DFT results

With SCAN+rVV10, we obtain for MoPt2-type Pt₂W (uniaxial [100] strain of -2.25%, laterally clamped) a near-Fermi-level density of states (DOS, window half-width ≈ 0.2 eV) of 0.470 states/eV per atom, an average Fermi velocity of 6.635 10⁵ m/s, a total energy per atom referenced to zero strain of 15.32 meV per atom and a longitudinal stress in uniaxial tension (+) or compression (−) of -15.14 GPa.

Calculations on CdMg₂Se₆Zn₃ in P3m1, trigonal with MACE-MPA-0+D3(BJ) (machine-learned potential) yield a compression modulus of 55 GPa.

Calculations on sulfuric acid in C2/c, monoclinic (pressurized to 6 GPa) with DD-r²SCANH yield a theoretical min. direct gap of 11.94 eV.

With Stillinger-Weber (force field), we obtain for Cd2HgZnSe4 in Cm (-0.8% biaxial strain in the (001) plane) (remark: without LO-TO splitting) a highest phonon wavenumber at q = 0 (without LO–TO splitting) of 307 cm-1.

Calculations on BCaKN₂ in I-4m2, tetragonal with r2SCAN meta-GGA (remark: doubtful: the cell is unstable against strain in DFT) yield an elastic stiffness c11 of 87.06 GPa, an elastic stiffness c12 of 70.85 GPa, an elastic stiffness c13 of 18.57 GPa, an elastic stiffness c33 of 53.61 GPa and an elastic stiffness c44 of -3.85 GPa.

With DFT (PBEsol), we obtain for BaGe₂Ni₂ in Fmmm, orthorhombic an atomic volume of 19.4 Å^3/atom.

Calculations on L12 Rh₃Ta in Pm-3m, cubic with sX-LDA yield an atomic volume of 13.9 Å^3/atom. Experimentally, it has a volume of 14.38 Å³/atom (diffraction).

Calculations on CaCuNiSi in P-6m2, hexagonal with PET-OMat-S (machine-learned potential) (remark: without LO-TO splitting) yield a highest phonon wavenumber at q = 0 (without LO–TO splitting) of 358 cm-1.

With HSE06 hybrid DFT, we obtain for As₂Pd₂Sr in I4/mmm, tetragonal (with the lattice vectors of SrCo₂As₂) (remark: doubtful: it relaxed to a cell whose proportions differ from the given one's by over 8%; without LO-TO splitting) a highest phonon wavenumber at q = 0 (without LO–TO splitting) of 279 cm-1.

Calculations on Bi₅Ga₃In₂ in I-4m2, tetragonal (under biaxial strain of +2.4% in the (100) plane) with r2SCAN meta-GGA (remark: without LO-TO splitting) yield a highest phonon wavenumber at q = 0 (without LO–TO splitting) of 178 cm-1.

With HSE06 hybrid DFT, we obtain for zincblende boron phosphide in F-43m, cubic (uniaxial strain ∥ [001]: -2.4%) a theoretical min. direct gap of 4.076 eV, a total energy per atom referenced to zero strain of 7.065 meV per atom and a longitudinal stress in uniaxial tension (+) or compression (−) of -8.084 GPa. Experimentally, BP (F-43m) has a smallest direct gap of 4.25 eV (film, photo- and electroreflectance).

Calculations on B₂CoMn₂ in Cmmm, orthorhombic with DFT (PBEsol) yield a lowest q = 0 optical phonon frequency ν_opt (minus sign if imaginary) of 199.1 cm-1.

Calculations on ilmenite-type zinc metasilicate in R-3, rhombohedral (uniaxial [1-100] strain of -2.25%, laterally clamped) with MACE-MPA-0 (machine-learned potential) yield a total energy per atom referenced to zero strain of 5.766 meV per atom and a longitudinal stress in uniaxial tension (+) or compression (−) of -9.023 GPa.

Calculations on GaPdY₂ in P4/mmm, tetragonal with r2SCAN meta-GGA yield a mass density of 6.634 g/cm³, a mean NN distance of 3.049 Å, a lattice constant a of 3.536 Å, a cell parameter along the c axis of 7.085 Å and a mean distance d_avg of the 8 nearest atoms from the Pd site of 3.034 Å.

With r2SCAN meta-GGA, we obtain for Rb2CaCl2I2 in I4/mmm a theoretical min. direct gap of 4.827 eV.

Calculations on LiAg3TiSe3S in R3m with DD-RSH-CAM yield a theoretical energy band gap of 2.78 eV.

With PBE0, we obtain for Cl₄K₂Se in I4/mmm, tetragonal (with the lattice vectors of K₂TeCl₄) a lowest q = 0 optical phonon frequency ν_opt (minus sign if imaginary) of 51.21 cm-1.

With HSE06 hybrid DFT, we obtain for HfNb₂Ru₃ in P4/mmm, tetragonal a ΔHf of -0.53 eV/atom.

Calculations on Mo₅V₃ in Im-3m, cubic with DFT (PBEsol) yield a near-Fermi-level density of states (DOS, window half-width ≈ 0.2 eV) of 0.537 states/eV per atom, a polycrystalline shear modulus in the Voigt-Reuss-Hill approximation of 95.62 GPa, a VRH Young's modulus of 254.9 GPa, an elastic stiffness c11 of 446.6 GPa, an elastic stiffness c12 of 158.6 GPa and an elastic stiffness c44 of 72.29 GPa.

Calculations on Al₂B₅N₆P in R3m, rhombohedral (under biaxial strain of +3% in the (0001) plane) with revTPSS (remark: doubtful: the gap is so narrow that the bands may be crossed or inverted) yield a theoretical energy band gap of 0.06 eV.

With r2SCAN meta-GGA, we obtain for CaTe₄Tl₂ in Cccm, orthorhombic a ΔHf of -0.59 eV/atom.

Calculations on HfNZr₂ in C2, monoclinic with r2SCAN meta-GGA yield a lattice constant a of 5.609 Å, a b of 9.789 Å, a cell parameter along the c axis of 5.245 Å, a mass density of 8.649 g/cm³, a mean NN distance of 2.250 Å and a β angle of the conventional unit cell of 90.79 deg.

With HSE06 hybrid DFT, we obtain for GeTaV in Imma, orthorhombic a theoretical energy band gap of 0.00 eV.

Calculations on TiRuFeGe in F-43m (+3% uniaxial strain along [001]) with PET-OMat-S (machine-learned potential) yield a lowest q = 0 optical phonon frequency ν_opt (minus sign if imaginary) of 201.0 cm-1.